Computed values

Experimentally, bulk HfO2 (monoclinic, P21/c) has a band gap of 6.0 eV (approximate). DFT-PBEsol predicts that the (010) surface plane of m-HfO2 (7.8 Å film) has a calculated band gap of 1.94 eV.
When bulk Zr0.5Ti0.5O2 (alloy, Pbcn) is measured, the band gap is 3.65 eV (diffuse reflectance at room temperature). RPBE gives the (100) surface plane of ordered Zr0.5Ti0.5O2 (Pmma, orthorhombic) (3.9 Å film) a calculated band gap of 2.85 eV.
rVV10 gives MoCrW2O12 (Cm, monoclinic) a calculated band gap of 1.17 eV.
PBE+D3(BJ) predicts that the (11-20) surface plane of ordered CdS0.5Te0.5 (P3m1, trigonal) (8.6 Å film) has a calculated band gap of 1.72 eV.